First-principles data

| crystal | symmetry | case | method | result |
|---|---|---|---|---|
| NaY(PO4)F | C2/m, monoclinic | - | r2SCAN meta-GGA | shear modulus 51 GPa; Young's modulus 133 GPa |
| Ca4ZnO5 | I4 | - | PBEsol ΔSCF, scaled to measurement | estimated energy of Ce³⁺'s lowest 4f-5d absorption 2.55 eV |
| Cu15TiMo8O32 | P1 | - | HSE06 hybrid DFT | calculated band gap 1.5 eV |
| In2(CN2)3 | R-3c, rhombohedral | (02-21) facet | r2SCAN+rVV10 | surface energy 0.8 J/m² |
| Pb7BeTi8O24 | Pm | - | B3LYP | density 6.42 g/cm³; energy above competing phases 35 meV/atom |
| Ca3Cu12FeSn16O48 | Cm, monoclinic | - | HSE06 hybrid DFT | formation energy -1.5 eV per atom |
| Y3Ti5N8 | R-3m, rhombohedral | - | r2SCAN meta-GGA | bulk modulus 236 GPa |
| Pd4Si | Cmmm | - | r2SCAN meta-GGA | surface energy of the lowest termination of the easiest face 1.37 J/m²; work function of the lowest termination of the easiest face 4.80 eV |
| Pd14AgSn | P4/mmm | - | r2SCAN meta-GGA | calculated band gap 0.0 eV |
| YPd4Si2 | P4_2/mnm, tetragonal | (111) facet | r2SCAN meta-GGA | surface energy 1.6 J/m² |
| Sr2Pt3 | Cmce, orthorhombic | (021) facet | r2SCAN meta-GGA | work function 2.2 eV |
| CuPd16Se31 | P1 | - | r2SCAN meta-GGA | net magnetic moment 0.0 μB per atom |